{"compound": "Hf3PtS6Se2", "space_group": "C2/m", "method": "vdW-DF", "calculated direct band gap [eV]": 0.849}
{"compound": "MgHgGe2As4", "space_group": "I-4", "method": "MACE-MPA-0 (machine-learned potential)", "G_H [GPa]": 17.42, "Young's modulus (Voigt–Reuss–Hill average) [GPa]": 47.03, "elastic constant C11 [GPa]": 73.54, "elastic constant C12 [GPa]": 48.38, "elastic constant C13 [GPa]": 43.62, "elastic constant C33 [GPa]": 58.52}
{"compound": "Ni₂PtCoSi₄", "space_group": "I4mm", "system": "biaxially strained by +1.2% in the (001) plane", "method": "HSE06", "calculated energy gap [eV]": 0.00}
{"compound": "IrRu", "space_group": "P3̄m1", "system": "biaxially strained by -1% in the (0001) plane", "method": "vdW-DF", "mean magnitude of the group velocity on the Fermi surface [10⁵ m/s]": 4.861, "strain-induced change in total energy [meV per atom]": 4.766, "mean biaxial stress (tension positive) [GPa]": -5.686}
{"compound": "MgZn5Se2Te4", "space_group": "P3m1", "system": "+2.4% biaxial strain in the (0001) plane", "method": "HSE06", "lattice parameter a [Å]": 4.367, "unit-cell parameter c [Å]": 20.82, "density ρ [g/cm3]": 4.923, "average nearest-neighbor distance ⟨d_NN⟩ [Å]": 2.604, "d_min(Se–first shell) [Å]": 2.473, "distance from Se to its farthest first-shell neighbor [Å]": 2.612}
{"compound": "TlOsBr₆", "space_group": "R3̄m", "method": "r2SCAN", "largest atomic spin magnetic moment [μB]": 1.782}
{"compound": "LuNbSe4", "space_group": "C2/c", "system": "-0.5% biaxial strain in the (001) plane", "method": "PBEsol", "calculated energy gap [eV]": 0.00}
{"compound": "PtHf₂S₂Se₄", "space_group": "Cm", "method": "evGW0@r²SCAN", "calculated energy gap [eV]": 1.77}
{"compound": "Cr₃WNb₄N₄", "space_group": "Amm2", "system": "+1% uniaxial deformation along [100]", "method": "r²SCAN+rVV10", "DOS within ~0.4 eV of E_F [states/eV per atom]": 0.353}
{"compound": "beta-Y₂NCl₃", "system": "-1.2% uniaxial deformation along [010]", "method": "r2SCAN", "calculated direct band gap [eV]": 2.980}
{"compound": "AgCNTe", "space_group": "Pnnm", "method": "HLE17", "CBM effective mass [mₑ]": 0.93}
{"compound": "AlW₃Nb₃Ti", "space_group": "R3", "system": "+1.5% axial strain along [112̄0] at fixed cross-section", "method": "r2SCAN", "calculated energy gap [eV]": 0.00}
{"compound": "Pb₂SnMg₃As₃Sb₃", "space_group": "Cm", "method": "PET-MAD-S 1.6 (machine-learned potential)", "G_H [GPa]": 15.11, "Young's modulus (Voigt–Reuss–Hill average) [GPa]": 39.89, "isotropic Poisson ratio (VRH)": 0.320, "polycrystalline longitudinal sound velocity [km/s]": 3.321, "polycrystalline transverse sound velocity [km/s]": 1.708, "Debye temperature from elastic constants [K]": 179.4}
{"compound": "Ti₂Sr₂As₂OF₂", "space_group": "I4/mmm", "method": "r2SCAN", "heat of formation [eV atom⁻¹]": -2.64}
{"compound": "ordered In₀.₈Ga₀.₂N", "space_group": "I4/m", "system": "-0.8% uniaxial deformation along [100]", "method": "r2SCAN", "calculated direct band gap [eV]": 1.409, "measured": "In0.8Ga0.2N (alloy, P63mc): band gap = 0.98 eV (film, 10 K, photoluminescence)"}
{"compound": "TaHfS₂Se₂", "space_group": "C2/m", "system": "-2.25% biaxial (100) strain at constant perpendicular cell length", "method": "r²SCAN+D3(BJ)", "DOS within ~0.2 eV of E_F [states/eV per atom]": 0.314, "strain-induced change in total energy [meV per atom]": 13.62, "mean biaxial stress (tension positive) [GPa]": -4.492}
{"compound": "NbV", "space_group": "Pmm2", "method": "PET-OMat-S (machine-learned potential)", "lowest zone-centre optic mode frequency (negative when imaginary) [cm-1]": 99.75}
{"compound": "Zn₂Pb₂SeTe₃", "space_group": "P4̄m2", "method": "HSE06", "V/N [A^3/atom]": 35.0}
{"compound": "Nb5WCo4", "space_group": "P4/mmm", "method": "PET-OMat-S (machine-learned potential)", "remark": "doubtful: it relaxed to a cell whose proportions differ from the given one's by over 8%", "G_H [GPa]": 51.99, "Young's modulus (Voigt–Reuss–Hill average) [GPa]": 142.0, "elastic constant C11 [GPa]": 254.9, "elastic constant C12 [GPa]": 149.1, "elastic constant C13 [GPa]": 148.2, "elastic constant C33 [GPa]": 199.0}
{"compound": "CuPd₅", "space_group": "Cmmm", "system": "biaxially strained by +0.75% in the (001) plane", "method": "MEAM (force field)", "strain-induced change in total energy [meV per atom]": 0.627, "mean biaxial stress (tension positive) [GPa]": 0.934}
{"compound": "PtSeO₄", "space_group": "Cmcm", "method": "evGW@r²SCAN", "calculated energy gap [eV]": 1.58}
{"compound": "Al₄TeSe₂S", "space_group": "P3m1", "method": "PBEsol+D3(BJ)", "CBM effective mass [mₑ]": 0.47}
{"compound": "GaSr₂P₂O₈F₂", "space_group": "P2₁/c", "system": "biaxially strained by -0.75% in the (001) plane", "method": "PET-OMAD-S+D3(BJ) (machine-learned potential)", "strain-induced change in total energy [meV per atom]": 0.696, "mean biaxial stress (tension positive) [GPa]": -1.206}
{"compound": "C₂N₂Te₃", "space_group": "Pnma", "method": "PBE0", "calculated energy gap [eV]": 2.97}
{"compound": "PtSCl2", "space_group": "P-1", "system": "+1.2% biaxial strain in the (100) plane", "method": "DD-RSH-CAM", "calculated energy gap [eV]": 3.51}
{"compound": "CuNCO", "space_group": "P2₁/m", "system": "biaxially strained by -1.5% in the (001) plane", "method": "r²SCAN+D3(BJ)", "remark": "doubtful", "m_h* (harmonic average over directions) [mₑ]": 1.522}
{"compound": "VCrB2", "space_group": "Amm2", "system": "on the lattice of TiVB2", "method": "r²SCAN+rVV10", "DOS within ~0.2 eV of E_F [states/eV per atom]": 0.600, "mean magnitude of the group velocity on the Fermi surface [10⁵ m/s]": 3.150}
{"compound": "CoAu5", "space_group": "P4/mmm", "system": "-0.75% biaxial strain in the (001) plane", "method": "PBEsol", "V/N [A^3/atom]": 15.9}
{"compound": "stannite CdCu₂GeTe₄", "system": "biaxially strained by +2.4% in the (001) plane", "method": "HSE06", "calculated energy gap [eV]": 0.59}
{"compound": "In₂PdBr₄Cl₂", "space_group": "I4/mmm", "method": "r2SCAN", "V/N [A^3/atom]": 28.7}
{"compound": "Cu₄LaBa₃", "space_group": "P4/mmm", "method": "PET-OMat-S (machine-learned potential)", "lowest zone-centre optic mode frequency (negative when imaginary) [cm-1]": 21.80}
{"compound": "In5GaAs3Sb3", "space_group": "Pmm2", "system": "+1.5% biaxial strain in the (100) plane, other dimensions held", "method": "PBEsol", "calculated energy gap [eV]": 0.00}